Computed values

Be$_{3}$Zn$_{4}$CdSe$_{8}$ (Cmm2) | r2SCAN meta-GGA | magnetic moment per atom: 0.00 Bohr magnetons per atom
V$_{2}$O$_{5}$ (Pnma) | HSE06 hybrid DFT | calculated minimum vertical gap between the valence and conduction bands: 3.75 eV [experiment: V2O5 (Pmmn): smallest direct gap 2.3 eV (powder, diffuse reflectance)]
(121) Ir$_{4}$Re surface (I4/m) | r2SCAN meta-GGA | surface energy: 2.62 J/m^2
Na3InN2 (Ia-3) | SCAN | formation energy: -0.03 eV/atom
BePt$_{2}$Li (Fm$\bar{3}$m) | DFT (PBEsol) | bulk modulus: 186 GPa
(100)-oriented SmPt₃Ge surface (P4/nmm) | r2SCAN meta-GGA | surface energy: 1.33 J/m^2
Pb$_{4}$SF$_{6}$ (R$\bar{3}$m) | DD-r2SCANH with spin-orbit coupling | DD-r2SCANH minimum direct gap minus fundamental gap: 0.00 eV
Pt$_{3}$Ni$_{5}$O$_{12}$ (R3c) | r2SCAN+U | largest atomic magnetic moment: 1.59 μ_B | J$_{s}$: 0.46 T | magnitude of the spin polarisation P at the Fermi energy: 100 % | energy gain of the FM state over the most stable alternative spin configuration: 8 meV per magnetic atom
Co8(HPO2Cl)(H2PO2)7Cl8·8H2O (P1) | r2SCAN+U+rVV10 | atomic volume: 11.8 Å3/atom
Y12Hf15N28 (R3m) | r2SCAN meta-GGA | calculated electronic band gap: 0.00 eV
Sr$_{2}$Li$_{3}$SbO$_{6}$ (Fddd) | r2SCAN meta-GGA | bulk modulus: 77 GPa
orthorhombic HfCaO$_{3}$ (Pnma) | r2SCAN meta-GGA | modulus of elasticity in shear: 101 GPa | Young's modulus E: 253 GPa
Ga2Al4O9 (C2/m) | HSE06 hybrid DFT | calculated minimum vertical gap between the valence and conduction bands: 5.63 eV
Bi$_{2}$Pb$_{4}$NaKSe$_{4}$S$_{4}$ (P2/m) | r2SCAN meta-GGA | modulus of elasticity in shear: 22 GPa | Young's modulus E: 56 GPa
Be$_{5}$Hg$_{2}$Mg$_{3}$F$_{20}$ (I4$_{1}$/amd) | r2SCAN meta-GGA | atomic volume: 10.9 Å3/atom
(114) VTa$_{2}$B$_{4}$ surface (Immm) | r2SCAN meta-GGA | surface energy: 3.12 J/m^2